First-principles data

Crystal & Space group & System & Functional & Remark & Result & experimental value \\
\hline
hexagonal GeSe & - & Sn substituting for Ge (Sn$_{\mathrm{Ge}}$) (site 1 of 2), 1 out of 16 & HSE & - & theoretical widest DOS gap near the Fermi level E$_{F}$ 0.321 eV; theoretical electronic gap between occupied and empty levels 0.321 eV & GeSe (P63mc): optical gap = 0.5 eV (nanostructure, doped, 295 K, synchrotron FTIR absorbance) \\
Ge$_{6}$SSe$_{4}$Te & P3m1, No. 156 & neutral missing Te atom (v$_{\mathrm{Te}}$), 48-atom host supercell, chemical potentials taken from the elemental phases & GGA-PBEsol & - & E$_{f}$ 2.04 eV & - \\
Rh$_{2}$Al$_{5}$ & P6$_{3}$/mmc, No. 194 & - & r²SCAN & - & DOS within ~0.4 eV of E$_{F}$ 0.154 states/eV per atom & - \\
Heusler ScPd$_{2}$In & - & (110) face, slab thickness = 9.2 Å & WC & doubtful: it includes the strain energy of another functional's geometry & surface energy γ 1.39 J/m^2 & - \\
WSnS$_{2}$Se$_{2}$ & Cm, No. 8 & atomically thin sheet, 2-layer slab & r2SCAN+SOC & - & DOS within ~0.2 eV of E$_{F}$ 0.311 states/eV per atom & - \\
Ti$_{2}$Co & - & (001) slab, thickness ≈ 10 Å, indexed as {100} in the underlying cubic cell & GGA-PBEsol & - & net spin moment 0.00 Bohr magnetons per atom & - \\
cubic perovskite SrFeO$_{3}$ & Pm-3m, No. 221 & - & HISS & - & C44 124.5 GPa; highest spin magnetic moment among all atomic sites 3.749 μ_B; Poisson's ratio (Hill) 0.240; longitudinal acoustic velocity (polycrystalline average) 7.555 km/s; aggregate shear-wave velocity V$_{S}$ 4.420 km/s; Debye temperature derived from elastic moduli 652.9 K & ordered moment = 2.96 μB (for Fe, at 2 K, by neutron diffraction, on a single crystal) \\
In$_{3}$Se$_{2}$S$_{2}$ & R3m, No. 160 & N substituting for S (N$_{\mathrm{S}}$) (site 1 of 2), 1 out of 8 & r²SCAN & - & DOS within ~0.4 eV of E$_{F}$ 0.227 states/eV per atom & - \\
KCrS2 & P-3m1 & (10-10) surface, 12.4 Å film & r²SCAN & - & ionisation energy 4.15 eV & - \\
HfPdCu & P4/mmm, No. 123 & - & WC & - & V/N 15.5 Å^3/atom & - \\
Ca$_{2}$InGa$_{3}$Al$_{4}$ & P-4m2, No. 115 & neutral Al on the Ga site (Al$_{\mathrm{Ga}}$) (4-fold site), 40-atom supercell & r²SCAN & - & DOS within ~0.4 eV of E$_{F}$ 0.255 states/eV per atom & - \\
Ge9C & Cm & (010) surface, 5.8 Å film & HSE03 & - & theoretical electronic band gap 0.00 eV & - \\
Y$_{3}$Rh$_{2}$ZnAu$_{2}$ & Ama2, No. 40 & - & r²SCAN & - & average distance between Zn and its 10 nearest neighbours 2.999 Å & - \\
Ba$_{2}$TaO$_{4}$ & I4/mmm, No. 139 & (001) face, slab thickness = 19.9 Å & GGA-PBEsol & - & surface energy γ 0.48 J/m^2 & - \\
Y$_{3}$Ni$_{6}$Al$_{2}$ & Im-3m, No. 229 & - & GGA-PBEsol & - & DOS within ~0.4 eV of E$_{F}$ 0.657 states/eV per atom & - \\
WRh5 & P-62m & (10-10) surface, 12.2 Å film & HSE & doubtful: it includes the strain energy of another functional's geometry & surface energy γ 2.76 J/m^2 & - \\
FeV$_{2}$O$_{4}$ & Fd-3m, No. 227 & Al substituting for Fe (Al$_{\mathrm{Fe}}$), 1 out of 4 & HISS & - & DOS within ~0.4 eV of E$_{F}$ 0.011 states/eV per atom; total spin moment per cell 5 μ_B; highest spin magnetic moment among all atomic sites 3.506 μ_B & - \\
Sc$_{4}$GaGeC$_{2}$ & P-6m2, No. 187 & (11-20) face, slab thickness = 8.2 Å & r2SCAN+SOC & doubtful: it includes the strain energy of another functional's geometry & surface energy γ 1.43 J/m^2 & - \\
LaPt$_{2}$Ga & P6$_{3}$/mmc, No. 194 & (10-10) face, slab thickness = 15.2 Å & r²SCAN & - & average nearest-neighbor distance ⟨d$_{NN}$⟩ 2.677 Å; film thickness t from the outermost nuclear positions 13.71 Å; minimum nearest-neighbour distance 2.513 Å & - \\
YSc$_{2}$In$_{3}$N$_{6}$ & Pmm2, No. 25 & C substituting for N (C$_{\mathrm{N}}$) (site 3 of 6), 1 out of 12 & GGA-PBEsol & - & theoretical widest DOS gap near the Fermi level E$_{F}$ 0.656 eV; theoretical electronic gap between occupied and empty levels 0.000 eV & - \\
Hf2RuSi2 & C2/m & (010) surface, 8.0 Å film & HISS & - & theoretical electronic band gap 0.00 eV & - \\
Co3 Ir3 Mo1 W1 & P$\bar{6}$m2 & iron at the cobalt position, 1 of 9 replaced & GGA-PBEsol & - & substitutional energy 0.01 eV & - \\
Ta2WVS8 & P3m1 & neutral S vacancy (site 5 of 8), 36-atom cell & rVV10 & - & DOS within ~0.4 eV of E$_{F}$ 0.505 states/eV per atom; spin polarization near the Fermi level 6.13 %; total spin moment per cell 1.538 μ_B; highest spin magnetic moment among all atomic sites 0.447 μ_B & - \\
V$_{2}$MoB$_{4}$ & Immm, No. 71 & (100) face, slab thickness = 7.5 Å & PET-OMat-S (machine-learned potential) & - & surface energy γ 3.34 J/m^2 & - \\